Computed values

compound, space group, case, functional, remark, result, experiment
gallium aluminum antimonide GaAl2Sb3, "P3m1, no. 156", under 2 GPa, PET-OMat-S (machine-learned potential), -, volume 29.0 Å^3/atom, -
SnSiO4, "C222_1, no. 20", -, HSE06@PBE, -, calculated energy gap 4.84 eV, -
CsCdI2Br, Pmmm, +2.4% uniaxial strain along [010], PBEsol+D3, -, strain energy Es 2.773 meV per atom; uniaxial tensile stress (negative in compression) 0.983 GPa, -
NbMo, Cmmm, +1.5% shear strain between [010] and [100], DFT (PBE), -, D(E) averaged from about 0.2 eV below to about 0.2 eV above EF 0.639 states/eV per atom; average Fermi velocity 7.490 10⁵ m/s; strain energy Es 0.605 meV per atom; shear stress 0.753 GPa, -
In2Al4N3Sb3, "P3m1, no. 156", under 2 GPa, DFT-LDA, -, D(E) averaged from about 0.4 eV below to about 0.4 eV above EF 0.267 states/eV per atom, -
L12 YIn3, -, -, optB88-vdW, -, calculated energy gap 0.00 eV, "band gap = 0 eV (a metal, no gap)"
tantalum rhenium sulfide TaReS4, -, 2D slab, DFT (PBE), -, calculated energy gap 1.41 eV, -
hafnium zirconium titanium selenide HfZrTi2Se8, "Pmm2, no. 25", -, HSE06 hybrid DFT, -, calculated energy gap 0.00 eV, -
intermetallic Ti5Nb, "Pmmm, no. 47", +2.4% (010) biaxial strain, DFT (PBE), -, distance from titanium to the furthest atom in its first coordination sphere 3.134 Å; out-of-plane strain normal to (010) -4.259 %, -
PbSiC2, P-4m2, -, DFT (PBE), -, calculated energy gap 1.14 eV, -
B2 AuZn, "Pm-3m, no. 221", -, DFT (PBEsol), without LO-TO splitting, top zone-centre optical mode 143 cm^-1, -
diindium trioxide (In2O3), "Fdd2, no. 43", -, DFT (PBE), -, calculated energy gap 0.62 eV, In2O3 (Ia-3): band gap = 2.61 eV (indirect)
cadmium mercury zinc telluride CdHgZn2Te4, "I-4, no. 82", +0.75% [110] uniaxial strain, Stillinger-Weber (force field), -, volume 31.1 Å^3/atom, -
tricalcium tungstate (Ca3WO6), "R-3, no. 148", -, SevenNet-l3i5 (machine-learned potential), -, volume 14.4 Å^3/atom, Ca3WO6 (P21/c): volume = 12.91 Å³/atom (diffraction)
HfSi2N4, "Pm, no. 6", -, DFT (PBEsol), -, calculated lowest direct bandgap 2.381 eV, -
intermetallic LiMgAuSn, "F-43m, no. 216", -, optB88-vdW, without LO-TO splitting, top zone-centre optical mode 328 cm^-1, -
tantalum titanium silicide TaTiSi2, "Cmmm, no. 65", -, DFT (PBEsol), -, "crystallographic density Dx 7.917 g/cc; average nearest-neighbor distance 2.563 Å; lattice parameter along the a axis 3.543 Å; b-axis lattice constant 4.497 Å; c 7.504 Å; ⟨dNN⟩ (Ta site, 12-fold coordination) 2.813 Å", -
PtCoGeSi, "Pmn2_1, no. 31", -, MACE-MPA-0 (machine-learned potential), -, bulk elastic modulus 174 GPa, -
lithium silver hydride LiAgH3, "R3c, no. 161", -, PBE+D4, -, D(E) averaged from about 0.2 eV below to about 0.2 eV above EF 0.093 states/eV per atom, -
intermetallic Co2Pd, "P-3m1, no. 164", -, MACE-MPA-0 (machine-learned potential), -, lowest Γ-point phonon frequency excluding acoustic modes (imaginary reported as negative) 96.25 cm^-1, -
intermetallic CoPtCu, "P3m1, no. 156", "+1.6% biaxial strain in (0001), no Poisson relaxation", LAK, -, D(E) averaged from about 0.2 eV below to about 0.2 eV above EF 0.661 states/eV per atom; average Fermi velocity 4.589 10⁵ m/s; spin polarization near EF -52.33 %; largest on-site spin moment 2.181 μ_B, -
copper potassium selenide Cu2KSe2, "I4/mmm, no. 139", -, PET-OMat-S (machine-learned potential), without LO-TO splitting, top zone-centre optical mode 185 cm^-1, -
19H-carborundum, -, -, HSE06@PBE, -, calculated energy gap 2.91 eV, "SiC (α, P63mc): band gap = 3.0 eV (300 K)"
strontium silver lead oxide SrAg4PbO4, "C2, no. 5", -3% (010) biaxial strain, DFT (PBE), -, distance from silver to the furthest atom in its first coordination sphere 2.094 Å; out-of-plane strain normal to (010) 5.062 %, -